First-principles data

crystal, symmetry, case, theory, remark, result, observed
Cu2MgSiTe3Se (001), "Cm, monoclinic", -, r2SCAN+rVV10, may be polar, surface energy 1.00 J/m2, -
WFeP, "Pnma, orthorhombic", -, PBEsol, -, density 12.69 g/cm³; energy above competing phases -66 meV/atom; states at Fermi level 0.73 per eV per atom, -
Ni2CoSe4, C2/m, "(20-1) surface, slab: large", r2SCAN, -, adsorption energy of Cl by r2SCAN 0.00 eV; adsorption energy of H2O by r2SCAN -0.42 eV; adsorption energy of Cl less that of H2O by r2SCAN 0.42 eV, -
Mg2CdTeSe2, Cmc21, -, r2SCAN+rVV10, -, formation energy -1.10 eV/atom, -
Sc2Ti2O7, C2/m, neutral O vacancy, r2SCANh, -, change of the net moment by a vacancy 0.00 μB, -
ordered Mg0.2Zn0.8Ag, "P4/mmm, tetragonal", "neutral Zn vacancy (V_Zn), Zn-rich", r2SCAN, -, formation energy 0.55 eV, -
Sc6NiTe2, "P-62m, hexagonal", -, r2SCAN+rVV10, -, largest atomic moment 0.06 μB; magnetisation 0.04 T; size of the spin polarisation at Fermi level 19 %, -
La2N, "R-3m, rhombohedral", -, optB86b-vdW, -, formation energy -0.97 eV/atom, -
YSeF (yttrium selenide fluoride), "Cmcm, orthorhombic", -, "the study of doping limits (r2SCAN, against HSE06's band edges)", -, n-type doping limit below the conduction-band bottom -0.12 eV, -
ScHf6N8, Fm-3m, interstitial F, revTPSS, -, binding energy of one added F atom 0.48 eV; volume that one added F atom takes up 7.9 Å³; change of the cell's net moment with one F atom added 0.00 μB, -
V3Si (trivanadium silicide), "P4_2/n, tetragonal", (110) surface, r2SCAN, -, surface energy 2.24 J/m2, -
GaAl7O12, R-3, interstitial N, "r2SCAN, against HSE06's band edges", -, "defect's donor level, below the conduction-band bottom 4.83 eV; defect's acceptor level, above the valence-band top 3.84 eV; defect's deepest level, from the nearer band edge 3.56 eV", -
antiperovskite Mg3AsN, Pm-3m, -, r2SCAN, -, shear modulus 80 GPa; Young's modulus 188 GPa, -
B8 baria, -, -, HSE06, -, calculated band gap 3.81 eV, BaO (Fm-3m): band gap 3.95 eV
CaTi2SnO6, "Amm2, orthorhombic", -, r2SCAN, -, electronic permittivity by r2SCAN 5.07, -
Ca4Ta6O19, "I23, cubic", Zn in an interstitial position (Zn_i), "the study of a defect (r2SCAN, against HSE06's band edges)", -, "defect's formation energy in mid-gap, under the growth that favours it -1.16 eV; interstitial's formation energy in mid-gap, from its element -1.16 eV", -
η-carbide-type Zr4Pt2O, -, -, r2SCAN, -, volume 17.6 Å³/atom, -
Cs2PdAuBr6, I4/mmm, -, r2SCAN+rVV10, with most of the surface rearranged, elongation of the equilibrium shape 1.11; flatness of the equilibrium shape 1; share of the equilibrium shape on its main form of face 50 %; mean surface energy of the equilibrium shape 0.30 J/m²; formation energy of a 5 nm particle -0.995 eV per atom; sphericity of the equilibrium shape 0.96, -
Be4TeO7 (110), "F-43m, cubic", -, r2SCAN, -, surface energy 1.28 J/m2, -
KTlS3, Cmc21, -, r2SCAN+rVV10, -, net magnetic moment 0.00 μB/atom, -
Hg3BeSe4, "I-42m, tetragonal", Ag in an interstitial position (Ag_i), r2SCAN+rVV10, may include the filling of a band, binding energy of one added Ag atom -1.40 eV, -
Sc2InS4, "C2/m, monoclinic", -, r2SCAN, -, bulk modulus 50 GPa, -
Na2CdS2, P3m1, (0001) surface, r2SCAN+rVV10, -, surface energy 0.46 J/m2, -
Pb2Lu2O7, Fd-3m, -, "py-sc-fermi, on r2SCAN's energies with HSE06's band edges", perhaps far too low, log10 of the free holes per cm³ at 700 K 10.6, -
4H-stannic sulfide, -, -, r2SCAN, -, volume 24.5 Å³/atom, -
half-Heusler NbCoSb (110), -, -, RPBE, -, adsorption energy of N by RPBE -1.11 eV, -
Rb5O2, "C2/c, monoclinic", -, r2SCAN+rVV10, -, net magnetic moment 0.00 μB/atom, -
Hf3BN2 (010), "Cmcm, orthorhombic", -, PBEsol, -, surface energy 1.50 J/m2, -
SmIr3B2, P6/mmm, (10-11) surface, the study of adsorption in HSE06 (starting from r2SCAN's structures), -, adsorption energy of H by HSE06 -0.84 eV; adsorption energy of S by HSE06 -2.327 eV; adsorption energy of H less that of S by HSE06 1.48 eV, -
Hf2Ga (101), "I4/mcm, tetragonal", -, r2SCAN, -, work function 3.72 eV, -
LaPd3Si2, C2/m, (001) surface, r2SCAN, -, surface energy 1.39 J/m2, -
Sr2PtTiO6, "I4/m, tetragonal", Na in an interstitial position (Na_i), "r2SCAN, against HSE06's band edges", -, "defect's donor level, below the conduction-band bottom 0.32 eV; defect's acceptor level, above the valence-band top 2.39 eV; defect's deepest level, from the nearer band edge 0.32 eV", -